Relaxed structures from a DFT study of Ge on La's site in LaAlO3 (R-3c)

They can include metastable forms and reference structures, such as a clean host or a free molecule. Learned potentials proposed many of the starting structures, and made any amorphous part.

A periodic cell (Al16GeLa15O48, charge -1), relaxed in r2SCAN with forces of up to 0.11 eV/Å left:
80
Lattice="-5.3688 3.0997 8.7405 -5.3688 -3.0997 -8.7405 0 -6.1993 8.7405" pbc="T T T"
Ge -5.233 -3.616 -5.65
Al -8.014 -1.565 -4.405
Al -2.709 -1.571 -4.391
O -5.251 -4.671 -3.268
O -6.828 -2.381 -3.186
O -4.042 -2.159 -3.206
Al -5.355 -3.098 -2.238
La -5.368 -6.189 -1.107
O -6.617 -4.008 -1.091
O -3.923 -3.792 -1.138
La -8.029 -1.565 -1.133
O -5.478 -1.588 -1.059
La -2.682 -1.55 -1.121
O -5.29 -7.655 0.952
O -7.991 -3.055 1.036
O -6.865 -0.611 1.013
O -1.509 -0.604 0.986
O -6.796 -5.466 1.129
O -4.108 -5.283 1.067
La -5.362 -3.129 1.06
O -2.54 -3.082 1.056
O -4.174 -0.914 1.152
O -9.592 -0.867 1.26
Al -5.372 -6.24 2.185
Al -8.016 -1.548 2.177
Al -2.68 -1.522 2.155
O -1.119 -2.122 3.141
O -3.901 -6.843 3.207
O -6.561 -2.253 3.154
O -6.703 -6.968 3.271
La -8.009 -4.691 3.274
O -5.441 -4.667 3.298
La -2.696 -4.687 3.263
O -3.842 -2.492 3.319
O -9.29 -2.398 3.334
O -8.038 -0.043 3.319
La -5.369 0.014 3.259
O -2.861 -0.017 3.286
Al -10.726 -3.12 4.382
Al -5.35 -3.106 4.356
La -5.367 -6.281 5.397
O -7.958 -6.173 5.429
O -2.564 -6.159 5.389
O -6.843 -3.702 5.399
O -1.485 -3.694 5.365
O -5.255 -1.519 5.388
La -2.661 -1.503 5.428
O -4.108 0.91 5.438
O -9.519 -4.012 5.518
O -4.16 -3.992 5.538
La -8.062 -1.512 5.454
O -6.776 0.705 5.519
Al -8.044 -4.658 6.548
Al -2.683 -4.655 6.53
Al -5.355 -0.011 6.535
O -6.567 -5.32 7.541
O -1.197 -5.335 7.506
La -5.351 -3.142 7.614
O -6.602 -0.94 7.645
O -3.924 -0.714 7.564
O -9.252 -5.61 7.711
O -3.889 -5.592 7.676
O -8.167 -3.143 7.673
O -2.767 -3.146 7.677
O -5.439 1.499 7.706
Al -5.365 -6.204 8.716
Al -0.02 -6.185 8.739
Al -8.046 -1.566 8.726
Al -2.678 -1.557 8.717
O -5.244 -4.637 9.783
O -4.115 -2.195 9.794
La -5.369 -0.057 9.776
La -8.104 -4.651 9.857
La -2.644 -4.643 9.864
O -6.799 -2.434 9.86
Al -5.368 -3.109 10.904
O -6.615 -4.006 12.02
O -3.955 -3.769 11.969
O -5.475 -1.543 12.012
La -5.364 -3.135 14.181

A periodic cell (Al40GeLa39O120, charge -1), relaxed in r2SCAN:
200
Lattice="-2.6844 -4.6495 13.1107 8.0532 7.7492 8.7405 -13.4219 1.5498 4.3702" pbc="T T T"
La -5.373 0.027 3.285
O -2.901 0.013 3.283
O 1.446 2.514 3.281
Al -2.653 1.547 4.362
Al -8.069 1.562 4.374
O -9.526 0.914 5.417
La -0.006 3.021 5.405
La -2.657 -1.484 5.457
O -6.821 0.642 5.484
O -4.129 0.926 5.459
O -7.908 3.102 5.475
La -5.358 3.102 5.462
O -2.557 3.116 5.48
O 2.847 3.118 5.466
O -1.471 0.691 5.559
O 1.328 0.936 5.56
Al 0.001 0.013 6.531
Al -10.71 0.019 6.571
Al -5.372 0.011 6.561
Al 2.675 4.654 6.557
Ge -13.3 1.052 7.43
O -9.296 -0.657 7.615
O -3.936 -0.626 7.638
La -2.676 1.563 7.642
O -6.617 -0.913 7.663
O -1.253 -0.903 7.685
O -10.764 1.556 7.662
La -8.069 1.575 7.661
O -5.525 1.558 7.66
O -0.15 1.553 7.677
O 1.431 3.746 7.668
O -9.308 3.768 7.671
O -3.95 3.756 7.664
O -6.633 4.018 7.65
O -1.263 4.02 7.651
O 4.115 4.025 7.65
La 5.368 6.215 7.654
Al -8.055 -1.538 8.749
Al -2.687 -1.536 8.748
Al -10.767 3.093 8.74
Al -5.371 3.112 8.745
Al 0.002 3.108 8.74
O -4.126 -2.165 9.819
O -7.901 0.02 9.824
La -5.369 0.017 9.835
O -2.536 0.017 9.837
La -0.003 0.013 9.825
La -10.762 0.056 9.84
O -6.787 2.475 9.842
O -1.424 2.478 9.841
La -2.687 4.65 9.831
La -8.07 4.651 9.836
O -5.218 4.667 9.833
O 0.152 4.661 9.838
La 2.682 4.652 9.836
O 1.241 7.129 9.816
O 6.576 7.136 9.781
O -1.442 -2.466 9.867
O -13.285 -0.041 9.911
O -9.455 2.221 9.857
O -4.111 2.211 9.85
O 1.258 2.201 9.857
O -1.443 6.839 9.856
O 3.916 6.822 9.851
Al -5.37 -3.089 10.934
Al -8.054 1.56 10.934
Al -2.683 1.562 10.931
Al 2.682 1.556 10.933
Al -5.371 6.208 10.925
Al 0.005 6.209 10.926
Al 5.368 6.235 10.923
O -3.926 -3.744 11.969
La -13.424 -1.522 12.034
O -10.903 -1.546 12.028
La -8.045 -1.543 12.025
O -5.515 -1.545 12.031
La -2.691 -1.53 12.037
O -0.163 -1.55 12.036
O -9.313 0.641 12.027
O 1.423 0.643 12.032
O -3.955 0.661 12.018
O -12 0.911 12.037
O -6.633 0.911 12.016
O -1.263 0.918 12.02
La -10.748 3.106 12.015
O -8.201 3.104 12.039
La -5.368 3.093 12.016
O -2.83 3.109 12.027
La 0.003 3.104 12.023
O 2.533 3.11 12.03
O -6.62 5.291 12.035
O -1.247 5.299 12.046
O -3.935 5.559 12.001
O 1.452 5.574 12
O -5.497 7.743 12.049
La -2.674 7.747 11.998
O -0.153 7.756 12.018
O 4.169 5.275 12.054
Al -2.708 -4.621 13.127
Al -10.741 0.008 13.12
Al -5.371 0.01 13.118
Al -0.004 0.006 13.119
Al -8.058 4.656 13.118
Al -2.683 4.653 13.117
Al 2.697 4.663 13.12
O -2.557 -3.015 14.111
La -10.738 -3.09 14.203
O -7.893 -3.09 14.209
O -9.482 -0.908 14.211
O -4.101 -0.86 14.202
O -12.172 -0.629 14.21
O -6.797 -0.623 14.208
O -1.419 -0.614 14.215
La -2.69 1.54 14.218
O -10.577 1.557 14.215
La -8.055 1.557 14.213
O -5.225 1.569 14.204
O 0.153 1.572 14.199
La 2.678 1.556 14.218
O 3.919 3.731 14.233
O -6.792 3.756 14.219
O -1.434 3.762 14.23
O -9.475 4.025 14.216
O -4.113 4.014 14.194
O 1.247 4.039 14.197
O -7.89 6.209 14.217
La -5.382 6.153 14.164
O -2.58 6.219 14.214
La 0.002 6.207 14.206
O 2.842 6.213 14.202
La -5.321 -3.085 14.264
O -4.206 8.411 14.337
Al -2.692 -1.574 15.315
Al -13.425 -1.546 15.318
Al -8.057 -1.54 15.302
Al -5.369 3.106 15.303
Al 0.002 3.113 15.302
O -6.529 7.197 16.324
O -14.653 -2.499 16.433
O -9.324 -2.45 16.399
O -4.028 -2.317 16.392
O -11.988 -2.177 16.377
O -6.66 -2.178 16.402
La -10.749 0.002 16.4
O -8.22 0.016 16.39
La -5.353 -0.02 16.399
O -2.826 0.032 16.383
La -0.007 0.007 16.398
O -6.632 2.214 16.403
O -1.257 2.21 16.403
O -9.315 2.475 16.395
O -3.942 2.486 16.391
O 1.436 2.474 16.375
La -8.064 4.635 16.393
O -5.51 4.688 16.375
La -2.673 4.65 16.401
O -0.149 4.652 16.406
La 2.693 4.67 16.39
O 5.222 4.661 16.392
O -3.958 6.933 16.443
Al -8.056 1.556 17.487
Al -2.681 1.552 17.489
Al 2.684 1.563 17.487
Al -5.366 6.199 17.513
O -6.832 5.583 18.52
La -13.476 -1.537 18.626
O -12.165 0.648 18.587
O -1.434 0.638 18.585
O -6.802 0.653 18.587
O -9.485 0.92 18.575
O -4.118 0.931 18.571
O 1.255 0.93 18.573
O -7.904 3.108 18.582
La -5.373 3.092 18.58
O -2.521 3.109 18.577
La 0.005 3.11 18.582
O 2.829 3.12 18.563
O -4.119 5.273 18.577
O 1.245 5.303 18.602
O -1.444 5.588 18.564
Al -10.744 0.008 19.673
Al -5.368 0.005 19.669
Al -8.057 4.666 19.666
Al -2.683 4.662 19.671
La -2.68 1.539 20.75
O -6.61 4.034 20.734
O -1.245 4.031 20.747
O -10.882 1.564 20.768
La -8.06 1.554 20.761
O -5.527 1.56 20.762
O -0.159 1.559 20.761
O -9.297 3.744 20.783
O -3.93 3.732 20.772
O 1.437 3.733 20.773
Al -5.369 3.11 21.848
Al 0.003 3.112 21.858
O -6.806 2.48 22.931
La -8.058 4.659 22.949
O -9.487 2.208 22.974
O -5.216 4.654 22.951

A periodic cell (Al16GeLa15O48, atomic moments summing to 0.8 μB), relaxed in r2SCAN with forces of up to 0.15 eV/Å left:
80
Lattice="-5.3688 3.0997 8.7405 -5.3688 -3.0997 -8.7405 0 -6.1993 8.7405" pbc="T T T"
Al -5.367 -3.114 -8.707
Ge -5.034 -2.912 -4.93
Al -8.016 -1.597 -4.366
O -5.272 -4.388 -3.622
O -4.254 -2.072 -3.388
O -6.883 -2.368 -3.077
Al -5.425 -3.084 -2.127
O -3.931 -3.85 -1.295
La -5.357 -6.261 -1.059
O -6.587 -4.14 -1.124
La -8.085 -1.54 -1.071
La -2.668 -1.534 -1.071
O -5.456 -1.644 -0.948
Al -2.694 -4.653 -0.014
Al -5.369 0.006 0.016
O -5.225 -7.671 0.948
O -2.653 -3.034 0.941
O -7.854 -3.066 0.994
O -9.407 -0.896 0.992
O -1.453 -0.686 1.017
O -4.155 -5.229 1.065
La -5.365 -3.088 1.131
O -6.842 -5.572 1.224
O -4.096 -0.787 1.165
O -6.781 -0.574 1.203
Al -5.335 -6.248 2.191
Al -8.118 -1.567 2.161
Al -2.647 -1.548 2.187
O -9.351 -2.587 3.148
O -3.827 -6.822 3.161
La -8.092 -4.646 3.234
O -4.011 -2.495 3.218
O -1.354 -2.475 3.156
La -2.676 -4.618 3.259
O -6.702 -2.22 3.282
La -5.298 -0.027 3.269
O -6.43 -7.323 3.371
O -5.528 -4.721 3.364
O -8.469 -0.057 3.378
O -2.823 -0.114 3.396
Al -5.375 -3.092 4.374
O -7.957 -6.102 5.314
O -2.526 -6.128 5.378
O -5.247 -1.492 5.385
La -2.682 -1.541 5.447
O -4.152 0.967 5.442
La -5.419 -6.099 5.485
O -4.074 -3.919 5.496
O -9.452 -3.786 5.532
O -6.745 -3.725 5.524
O -1.371 -3.639 5.531
La -8.016 -1.597 5.472
O -6.886 0.662 5.498
Al -5.376 -0.004 6.54
Al -8.055 -4.639 6.553
Al -2.675 -4.637 6.562
O -9.351 -5.569 7.56
O -3.967 -5.607 7.594
O -6.659 -5.428 7.59
O -1.276 -5.372 7.597
O -6.621 -0.958 7.629
O -3.915 -0.705 7.561
La -5.342 -3.091 7.675
O -5.508 1.495 7.665
O -8.135 -3.178 7.757
O -2.825 -3.18 7.758
Al -2.684 -1.574 8.744
O -5.247 -4.557 9.703
La -8.067 -4.663 9.834
O -4.146 -2.1 9.845
La -5.403 0.059 9.823
La -2.631 -4.721 9.85
O -6.824 -2.364 9.942
Al -5.352 -3.113 10.915
O -3.83 -3.853 11.872
O -6.577 -4.14 11.986
O -5.456 -1.702 12.174
Al -5.379 0.012 13.037
Al -8.013 -4.578 13.087
La -5.348 -3.08 14.227

A periodic cell (Al16GeLa15O48, atomic moments summing to 0.8 μB), relaxed in r2SCAN with forces of up to 0.16 eV/Å left:
80
Lattice="-5.3688 3.0997 8.7405 -5.3688 -3.0997 -8.7405 0 -6.1993 8.7405" pbc="T T T"
Ge -4.926 -2.457 -5.255
O -4.277 -2.145 -3.474
O -5.289 -4.648 -3.305
O -6.912 -2.432 -3.107
Al -5.421 -3.126 -2.204
O -3.901 -3.759 -1.237
La -5.372 -6.22 -1.138
La -8.077 -1.566 -1.091
O -5.457 -1.591 -1.056
La -2.664 -1.546 -1.062
O -6.581 -4.073 -1.036
Al -10.729 -0.008 0.017
O -5.226 -7.677 0.969
O -7.893 -3.07 1.033
O -2.607 -3.051 0.987
O -9.414 -0.896 0.994
O -1.457 -0.675 1.006
O -4.143 -5.227 1.066
La -5.369 -3.052 1.076
O -4.099 -0.827 1.13
O -6.774 -0.597 1.131
O -6.858 -5.57 1.21
Al -5.363 -6.172 2.123
Al -8.11 -1.548 2.157
Al -2.642 -1.539 2.186
O -3.934 -6.988 3.158
La -8.092 -4.626 3.248
La -2.651 -4.592 3.249
O -9.326 -2.536 3.217
O -3.998 -2.5 3.216
O -1.359 -2.432 3.2
O -6.415 -7.332 3.349
O -5.508 -4.732 3.346
O -6.678 -2.202 3.258
O -8.359 -0.003 3.299
La -5.306 -0.037 3.26
O -2.86 -0.085 3.35
Al -0.013 -3.059 4.331
Al -5.378 -3.084 4.362
Al -2.656 1.49 4.373
O -7.904 -6.143 5.338
O -2.581 -6.168 5.372
La -8.107 -1.586 5.443
La -2.631 -1.552 5.42
O -5.227 -1.499 5.387
O -4.173 0.976 5.415
La -5.404 -6.095 5.52
O -9.456 -3.92 5.486
O -4.101 -3.943 5.495
O -1.41 -3.75 5.474
O -6.769 -3.715 5.485
O -6.884 0.635 5.501
Al -8.054 -4.638 6.529
Al -2.679 -4.646 6.546
Al -5.37 -0.006 6.532
O -9.32 -5.573 7.577
O -3.946 -5.582 7.611
O -6.64 -5.357 7.592
O -1.26 -5.363 7.58
O -6.599 -0.947 7.641
O -3.901 -0.684 7.552
O -2.795 -3.152 7.716
O -8.173 -3.139 7.699
La -5.327 -3.047 7.655
O -5.503 1.508 7.651
Al -5.357 -6.192 8.735
Al -2.688 -1.557 8.742
Al -8.049 -1.538 8.715
O -5.239 -4.582 9.731
La -8.032 -4.662 9.754
La -2.65 -4.715 9.821
O -4.154 -2.108 9.809
O -6.837 -2.411 9.909
La -5.389 0.081 9.852
Al -5.345 -3.102 10.9
O -3.816 -3.81 11.878
O -6.573 -4.093 11.998
O -5.459 -1.655 12.107
Al -7.947 -4.604 13.107
La -5.336 -3.058 14.211

A periodic cell (Al16GeLa15O48, charge +1), relaxed in HSE06:
80
Lattice="-5.3688 3.0997 8.7405 -5.3688 -3.0997 -8.7405 0 -6.1993 8.7405" pbc="T T T"
Ge -4.806 -4.076 -5.466
O -5.119 -4.392 -3.653
O -6.825 -2.304 -3.158
O -4.08 -1.985 -3.113
Al -5.349 -3.022 -2.233
O -6.591 -4.103 -1.228
O -3.934 -3.858 -1.207
La -8.027 -1.553 -1.154
La -2.694 -1.531 -1.097
La -5.385 -6.225 -1.038
O -5.524 -1.643 -0.931
Al -5.381 -0.003 0.005
O -7.933 -2.993 0.937
O -1.607 -0.557 0.918
O -5.33 -7.637 0.965
O -2.555 -3.058 1.041
O -6.777 -5.407 1.136
O -4.099 -5.282 1.081
La -5.313 -3.137 1.067
O -6.928 -0.499 1.125
O -4.213 -0.881 1.207
O -9.735 -0.861 1.461
Al -7.922 -1.622 2.13
Al -2.662 -1.472 2.144
Al -5.385 -6.237 2.205
O -0.98 -2.01 3.075
O -3.934 -6.84 3.226
O -6.553 -2.205 3.174
O -6.725 -6.951 3.276
La -7.987 -4.765 3.274
La -2.739 -4.697 3.277
O -5.438 -4.644 3.312
O -9.25 -2.582 3.277
O -3.792 -2.488 3.328
La -5.304 0.021 3.272
O -2.846 -0.014 3.322
O -8.501 -0.16 3.471
Al -8.014 -7.756 4.345
Al -2.764 -7.729 4.403
Al -5.33 -3.096 4.367
O -2.496 -6.089 5.342
La -5.398 -6.209 5.423
O -8.035 -6.135 5.416
O -6.829 -3.724 5.423
O -1.471 -3.544 5.421
O -5.27 -1.511 5.387
La -2.697 -1.459 5.435
O -6.811 0.685 5.51
O -4.114 0.906 5.467
O -4.14 -3.96 5.555
O -9.549 -3.925 5.615
La -7.938 -1.584 5.578
Al -2.675 -4.641 6.544
Al -5.353 -0.016 6.548
Al -8.057 -4.67 6.586
O -6.584 -5.381 7.536
O -1.183 -5.337 7.477
O -3.911 -5.625 7.646
La -5.326 -3.181 7.643
O -6.605 -0.962 7.647
O -3.929 -0.749 7.566
O -8.131 -3.173 7.725
O -9.259 -5.643 7.783
O -2.788 -3.19 7.753
O -5.43 1.476 7.755
Al -8.049 -1.573 8.743
Al -2.665 -1.558 8.705
Al -0.076 -6.178 8.782
O -5.234 -4.593 9.736
La -5.4 -0.116 9.717
La -8.129 -4.596 9.862
La -2.662 -4.631 9.873
O -6.795 -2.394 9.903
O -4.1 -2.148 9.865
Al -5.394 -3.132 10.923
O -6.689 -4.162 11.964
O -3.999 -3.813 11.979
O -5.557 -1.627 12.115
Al -5.37 -0.15 13.158
La -5.363 -3.171 14.226

A periodic cell (Al16GeLa15O48, net moment 1 μB), relaxed in HSE06 with forces of up to 0.11 eV/Å left:
80
Lattice="-5.3688 3.0997 8.7405 -5.3688 -3.0997 -8.7405 0 -6.1993 8.7405" pbc="T T T"
Ge -4.931 -3.867 -5.464
Al -8.014 -1.559 -4.394
Al -2.745 -1.549 -4.354
O -5.155 -4.47 -3.554
O -6.833 -2.317 -3.145
O -4.073 -2.029 -3.134
Al -5.352 -3.055 -2.232
O -6.6 -4.098 -1.191
O -3.928 -3.852 -1.195
La -5.377 -6.219 -1.061
La -8.032 -1.553 -1.132
La -2.684 -1.544 -1.098
O -5.514 -1.65 -0.942
Al -5.373 -0.008 0.002
Al -0.047 0.009 0.041
O -1.573 -0.585 0.939
O -5.316 -7.635 0.951
O -2.565 -3.057 1.028
O -7.936 -3.006 0.96
O -6.79 -5.423 1.148
O -4.109 -5.271 1.084
La -5.336 -3.131 1.08
O -6.897 -0.521 1.114
O -4.197 -0.88 1.206
O -9.652 -0.869 1.362
Al -5.383 -6.237 2.204
Al -7.982 -1.588 2.153
Al -2.654 -1.497 2.161
O -1.057 -2.11 3.104
O -3.915 -6.838 3.215
O -6.572 -2.228 3.172
O -6.724 -6.952 3.276
La -8.005 -4.732 3.274
O -5.446 -4.661 3.328
La -2.717 -4.685 3.279
O -9.302 -2.491 3.276
O -3.827 -2.5 3.319
La -5.322 0.012 3.269
O -2.855 -0.03 3.334
O -8.377 -0.14 3.442
Al -5.341 -3.1 4.368
O -2.508 -6.101 5.343
La -5.392 -6.236 5.416
O -8.017 -6.131 5.403
O -6.831 -3.708 5.43
O -1.468 -3.583 5.433
O -5.263 -1.504 5.377
La -2.68 -1.472 5.429
La -7.986 -1.566 5.536
O -6.806 0.692 5.522
O -4.115 0.919 5.465
O -4.147 -3.964 5.561
O -9.535 -3.93 5.591
Al -2.676 -4.649 6.548
Al -5.356 -0.015 6.549
Al -8.052 -4.666 6.577
O -6.575 -5.38 7.529
O -1.184 -5.347 7.489
O -3.902 -5.643 7.646
La -5.327 -3.171 7.645
O -6.6 -0.971 7.646
O -3.92 -0.743 7.558
O -9.26 -5.633 7.743
O -8.136 -3.178 7.734
O -5.437 1.473 7.744
O -2.79 -3.197 7.761
Al -8.049 -1.569 8.742
Al -2.672 -1.56 8.715
O -5.231 -4.589 9.729
La -5.393 -0.07 9.76
La -2.648 -4.652 9.881
La -8.13 -4.62 9.866
O -6.806 -2.397 9.914
O -4.112 -2.138 9.859
Al -5.385 -3.125 10.921
O -6.662 -4.136 11.973
O -3.981 -3.812 11.964
O -5.524 -1.622 12.117
Al -5.37 -0.082 13.137
La -5.362 -3.149 14.213

A periodic cell (Al16GeLa15O48, charge -1), relaxed in HSE06:
80
Lattice="-5.3688 3.0997 8.7405 -5.3688 -3.0997 -8.7405 0 -6.1993 8.7405" pbc="T T T"
Al -5.373 -3.107 -8.701
Ge -5.006 -3.146 -5.028
Al -8.022 -1.562 -4.388
O -5.164 -4.51 -3.483
O -4.198 -2.122 -3.352
O -6.853 -2.396 -3.165
Al -5.392 -3.086 -2.168
O -6.599 -4.121 -1.163
O -3.917 -3.774 -1.203
La -5.368 -6.241 -1.074
La -8.073 -1.535 -1.092
La -2.666 -1.532 -1.072
O -5.529 -1.615 -1.004
O -5.232 -7.666 0.974
O -7.825 -3.055 1.004
O -2.573 -3.07 1.005
O -9.418 -0.915 1.011
O -1.476 -0.67 1
O -6.811 -5.531 1.116
O -4.135 -5.237 1.076
La -5.353 -3.101 1.109
O -4.116 -0.869 1.127
O -6.788 -0.549 1.178
Al -5.374 -6.229 2.195
Al -8.082 -1.567 2.169
Al -2.645 -1.538 2.189
O -3.889 -6.801 3.22
O -9.331 -2.585 3.176
O -3.974 -2.476 3.24
O -1.334 -2.38 3.22
O -6.679 -7.01 3.287
La -8.045 -4.693 3.25
O -5.515 -4.653 3.305
La -2.685 -4.615 3.263
O -6.659 -2.199 3.277
La -5.328 -0.016 3.264
O -2.875 -0.042 3.324
O -8.362 -0.088 3.389
Al -2.676 -7.72 4.359
Al -5.363 -3.094 4.367
La -5.42 -6.173 5.423
O -2.489 -6.158 5.395
O -7.946 -6.147 5.419
O -5.207 -1.519 5.415
La -2.662 -1.524 5.419
O -4.095 -3.985 5.472
O -9.47 -3.915 5.497
O -6.768 -3.723 5.495
O -1.397 -3.645 5.535
La -8.005 -1.6 5.489
O -6.85 0.634 5.498
O -4.138 0.951 5.453
Al -8.058 -4.648 6.562
Al -2.685 -4.648 6.558
Al -5.365 -0.007 6.551
O -9.338 -5.576 7.609
O -3.957 -5.635 7.584
O -6.635 -5.343 7.62
O -1.265 -5.327 7.61
O -6.604 -0.976 7.637
O -3.91 -0.659 7.592
O -2.878 -3.162 7.729
O -8.195 -3.145 7.706
La -5.341 -3.116 7.674
O -5.525 1.51 7.662
Al -5.364 -6.193 8.745
Al -8.053 -1.556 8.734
Al -2.683 -1.555 8.73
O -5.164 -4.584 9.74
La -8.11 -4.663 9.848
La -2.61 -4.696 9.892
O -6.824 -2.445 9.891
O -4.136 -2.084 9.866
La -5.394 0.07 9.857
Al -5.372 -3.113 10.92
O -6.627 -4.144 11.966
O -3.944 -3.786 11.966
O -5.545 -1.662 12.131
Al -5.377 -0.006 13.069
La -5.346 -3.096 14.215

A periodic cell (Al16GeLa15O48, charge +1), relaxed in DD-RSH-CAM with forces of up to 0.19 eV/Å left:
80
Lattice="-5.3688 3.0997 8.7405 -5.3688 -3.0997 -8.7405 0 -6.1993 8.7405" pbc="T T T"
Ge -4.793 -4.097 -5.465
O -5.116 -4.385 -3.668
O -6.824 -2.296 -3.159
O -4.077 -1.989 -3.114
Al -5.348 -3.018 -2.238
O -6.59 -4.094 -1.23
O -3.935 -3.857 -1.207
La -8.027 -1.548 -1.157
La -2.695 -1.53 -1.098
La -5.384 -6.224 -1.034
O -5.515 -1.641 -0.933
Al -5.381 -0.003 0.005
O -7.938 -2.994 0.939
O -1.605 -0.561 0.919
O -5.341 -7.635 0.965
O -2.56 -3.054 1.038
O -6.777 -5.402 1.134
O -4.094 -5.283 1.079
La -5.309 -3.142 1.067
O -6.927 -0.512 1.128
O -4.208 -0.874 1.204
O -9.745 -0.863 1.477
Al -7.918 -1.629 2.13
Al -2.659 -1.467 2.144
Al -5.385 -6.237 2.205
O -0.966 -2.005 3.073
O -3.937 -6.839 3.226
O -6.557 -2.212 3.173
O -6.732 -6.937 3.275
La -7.985 -4.768 3.273
La -2.742 -4.694 3.277
O -5.432 -4.644 3.315
O -9.25 -2.584 3.278
O -3.793 -2.479 3.325
La -5.303 0.025 3.273
O -2.843 -0.011 3.321
O -8.511 -0.17 3.473
Al -8.013 -7.755 4.345
Al -2.769 -7.729 4.403
Al -5.329 -3.096 4.365
O -2.506 -6.089 5.345
La -5.398 -6.213 5.422
O -8.04 -6.132 5.417
O -6.823 -3.727 5.427
O -1.461 -3.551 5.418
O -5.276 -1.513 5.387
La -2.692 -1.458 5.432
O -6.812 0.689 5.514
O -4.114 0.9 5.467
O -9.545 -3.922 5.613
O -4.135 -3.95 5.554
La -7.942 -1.58 5.581
Al -2.676 -4.641 6.545
Al -5.353 -0.017 6.548
Al -8.058 -4.671 6.587
O -6.59 -5.385 7.54
O -1.19 -5.343 7.48
O -3.917 -5.615 7.646
La -5.319 -3.185 7.646
O -6.603 -0.964 7.646
O -3.931 -0.753 7.566
O -8.121 -3.173 7.724
O -2.777 -3.186 7.748
O -9.266 -5.639 7.784
O -5.43 1.477 7.755
Al -8.048 -1.573 8.742
Al -2.664 -1.557 8.704
Al -0.08 -6.176 8.787
O -5.248 -4.594 9.739
La -5.403 -0.115 9.714
La -8.139 -4.602 9.865
La -2.663 -4.632 9.873
O -6.794 -2.391 9.905
O -4.099 -2.155 9.861
Al -5.394 -3.132 10.924
O -6.696 -4.157 11.968
O -4.002 -3.817 11.975
O -5.548 -1.628 12.116
Al -5.366 -0.158 13.159
La -5.363 -3.177 14.226

A periodic cell (Al16GeLa15O48, net moment 1 μB), relaxed in DD-RSH-CAM:
80
Lattice="-5.3688 3.0997 8.7405 -5.3688 -3.0997 -8.7405 0 -6.1993 8.7405" pbc="T T T"
Ge -4.915 -3.893 -5.464
Al -2.75 -1.549 -4.353
O -5.155 -4.471 -3.557
O -6.831 -2.309 -3.147
O -4.07 -2.031 -3.133
Al -5.35 -3.051 -2.235
O -6.599 -4.091 -1.193
O -3.928 -3.855 -1.195
La -5.377 -6.219 -1.057
La -8.034 -1.552 -1.135
La -2.686 -1.542 -1.098
O -5.506 -1.645 -0.944
Al -5.374 -0.006 0.001
Al -0.051 0.009 0.044
O -1.572 -0.588 0.938
O -5.326 -7.633 0.952
O -2.571 -3.056 1.026
O -7.942 -3.008 0.963
O -6.786 -5.416 1.144
O -4.106 -5.275 1.082
La -5.331 -3.132 1.078
O -6.897 -0.528 1.115
O -4.194 -0.871 1.204
O -9.653 -0.873 1.363
Al -7.975 -1.591 2.15
Al -5.384 -6.237 2.204
Al -2.652 -1.492 2.16
O -1.052 -2.113 3.102
O -3.919 -6.836 3.216
O -6.576 -2.236 3.17
O -6.734 -6.936 3.276
La -8.002 -4.736 3.274
O -5.437 -4.657 3.328
La -2.721 -4.685 3.277
O -9.305 -2.484 3.277
O -3.826 -2.493 3.317
La -5.321 0.013 3.272
O -2.853 -0.025 3.331
O -8.372 -0.146 3.444
Al -8.014 -7.756 4.346
Al -5.34 -3.1 4.368
O -2.518 -6.1 5.346
La -5.391 -6.237 5.414
O -8.025 -6.13 5.408
O -6.826 -3.714 5.432
O -1.463 -3.586 5.43
O -5.268 -1.505 5.375
La -2.681 -1.471 5.428
La -7.981 -1.567 5.54
O -6.804 0.697 5.526
O -4.114 0.914 5.465
O -4.141 -3.955 5.56
O -9.531 -3.926 5.588
Al -2.677 -4.648 6.548
Al -5.354 -0.016 6.548
Al -8.052 -4.666 6.579
O -6.581 -5.386 7.531
O -1.191 -5.352 7.49
O -3.909 -5.63 7.646
La -5.329 -3.17 7.644
O -6.6 -0.97 7.647
O -3.921 -0.747 7.558
O -9.266 -5.629 7.746
O -8.131 -3.179 7.735
O -5.434 1.472 7.744
O -2.782 -3.194 7.757
Al -8.048 -1.571 8.743
Al -2.671 -1.56 8.713
O -5.242 -4.59 9.731
La -5.396 -0.074 9.754
La -2.647 -4.652 9.881
La -8.134 -4.622 9.87
O -6.804 -2.393 9.917
O -4.11 -2.146 9.855
Al -5.386 -3.126 10.921
O -6.667 -4.132 11.976
O -3.986 -3.818 11.963
O -5.514 -1.622 12.117
Al -5.371 -0.09 13.141
La -5.362 -3.155 14.215
